Computed values

C28H30O2S2 (P-1, No. 2) by PET-OMat-S+D3(BJ) (machine-learned potential) => average volume per atom 9.2 Å³ per atom; vs measured: volume 9.95 Å³/atom (293 K, diffraction)
wurtzite-kesterite ZnCu2SiS4, -1.5% uniaxial strain along [100] by revPBE0 => calculated band-gap energy 3.92 eV; vs measured: unstrained ZnCu2SiS4 (wurtz-stannite, Pmn21): band gap 2.97 eV (300 K, indirect)
In3AlSbP2As (Ima2), -1% biaxial strain in the (001) plane by CHGNet 0.3.0 (machine-learned potential) => average volume per atom 27.3 Å³ per atom
Zr2TiCrN4 (Imma) by PBEsol => electronic DOS in a window of about ±0.4 eV centered on the Fermi energy 0.444 states/eV per atom, spin polarisation near the Fermi level -2.14 %, largest atomic spin magnetic moment 1.686 μ_B